GW (G0W0@PBE) predicts that Mg2STe (P3m1) has a calculated smallest direct gap of 2.898 eV.

DFT (PBEsol) gives HfTa2Nb2N5 (I4mm) (+1.6% biaxial strain in the (001) plane, other dimensions held) a mean in-plane stress, positive in tension of 12.81 GPa.

PET-OMat-S (machine-learned potential) gives HgZnS2 (R3m) a lowest optical phonon at the zone centre (negative if imaginary) of 41.44 cm⁻¹.

DFT (PBE) predicts that Sr2SbCl (P3m1) has a formation energy of -1.54 eV per atom.

DFT (PBEsol) gives δ-TaN (Fm-3m) (remark: doubtful) a formation energy of -1.04 eV per atom. In experiments on TaN (hexagonal), the formation enthalpy is -251 kJ/mol (298 K).

PW91 gives InGaAl2P4 (P-4m2) (remark: doubtful) an electron effective mass of 0.20 electron masses.

r2SCAN+D3(BJ) gives HfPtS4 (P2/m) (+0.75% biaxial strain in the (100) plane) a volume of 20.7 Å³ per atom.

DFT (PBEsol) gives beta-MnO2 (-1% uniaxial strain along [001]) a lattice constant a of 4.389 Å, a lattice constant c of 2.803 Å, a density of 5.347 g/cm³, a mean distance to the nearest neighbour of 1.862 Å, a shortest distance from Mn to its first shell of neighbours of 1.862 Å and a longest distance from Mn to its first shell of neighbours of 1.878 Å. As measured, unstrained MnO2 (pyrolusite (β, rutile type), P42/mnm) has a = 4.39, c = 2.87 Å. As measured, unstrained MnO2 (pyrolusite, P42/mnm) has a density of 5 g/cm³.

DFT (PBE) predicts that Li4TiO4 (Cmcm) (-0.5% uniaxial strain along [001]) (remark: doubtful: the k-points may have missed a band edge, or a crossing of bands) has an electron effective mass of 4.51 electron masses.

r2SCAN meta-GGA gives B2 IrAl (Pm-3m) (at 2.5 GPa) a lattice constant a of 2.984 Å, a density of 13.69 g/cm³, a mean distance to the nearest neighbour of 2.585 Å, a shortest distance from Al to its first shell of neighbours of 2.585 Å, a longest distance from Al to its first shell of neighbours of 2.585 Å and a change in volume of -0.956 %. Experimentally, IrAl (Pm-3m) at ambient pressure has a = 2.983 Å (powder). Experimentally, IrAl (Pm-3m) at ambient pressure has a density of 13.709 g/cm³ (X-ray).

DFT (PBEsol) gives NiAs-type NiTe (-1.5% biaxial strain in the (0001) plane) a lattice constant a of 3.913 Å, a lattice constant c of 5.258 Å, a density of 8.876 g/cm³, a mean distance to the nearest neighbour of 2.614 Å, a shortest distance from Te to its first shell of neighbours of 2.614 Å and a longest distance from Te to its first shell of neighbours of 2.614 Å. As measured, unstrained NiTe (P63/mmc) has a = 3.96, c = 5.35 Å (293 K). As measured, unstrained NiTe (imgreite, P63/mmc) has a density of 8.47 g/cm³ (calculated from X-ray cell).

DFT (PBE) predicts that PbSnBi2 (R3m) has a density of states within about 0.2 eV of the Fermi level of 0.602 states/eV per atom and a mean Fermi velocity of 9.049 10⁵ m/s.

DFT (PBE) predicts that Ga6Al2NP7 (Pm) (+1.6% biaxial strain in the (100) plane) has a calculated band gap of 0.76 eV.

r2SCAN meta-GGA gives Zn4InCrO7 (P63/mmc) a largest spin moment on one atom of 2.920 μB.

DFT (PBEsol) predicts that Sc2Ni2SnTe (R3m) has a bulk modulus of 107 GPa.

MACE-MPA-0 (machine-learned potential) predicts that AuAg2Sn (Amm2) (remark: without LO-TO splitting) has a highest zone-center phonon of 126 cm⁻¹.

PET-OMAD-S (machine-learned potential) gives CuAlSiSe4 (Aem2) a shear modulus (Hill average) of 23.28 GPa, a Young's modulus (Hill average) of 59.20 GPa, a highest zone-centre vibration of the computed cell of 421.4 cm⁻¹ and an energy relative to the I-4 order of 105.0 meV/atom.

vdW-DF-cx predicts that wurtzite GaP (P63mc) (+2% biaxial strain in the (10-10) plane) has an energy relative to the unstrained cell of 8.607 meV/atom and a mean in-plane stress, positive in tension of 3.255 GPa.

optB88-vdW gives MoIrSi (F-43m) a lowest optical phonon at the zone centre (negative if imaginary) of 238.4 cm⁻¹.

DFT (PBEsol) predicts that NbCu (P4/mmm) (remark: without LO-TO splitting) has a highest zone-center phonon of 237 cm⁻¹.

DFT (PBEsol) predicts that MnNi3F8 (P2/m) (-2.4% biaxial strain in the (001) plane) has a lattice constant a of 4.573 Å, a lattice constant b of 3.016 Å, a lattice constant c of 9.681 Å, a density of 4.763 g/cm³, a mean distance to the nearest neighbour of 1.995 Å and a shortest distance from F to its first shell of neighbours of 1.983 Å.

rev-vdW-DF2 gives Ta2O5 (Pmmn) (-2.25% biaxial strain in the (100) plane, other dimensions held) a hole mass (harmonic mean over directions) of 1.958 m_e.

DFT (PBE) gives PbGe2SiO8 (C2) an electron effective mass of 0.71 electron masses.

DFT (PBE) predicts that La2MnPdSi2 (P21/c) has a magnetic moment of 0.00 μB per atom.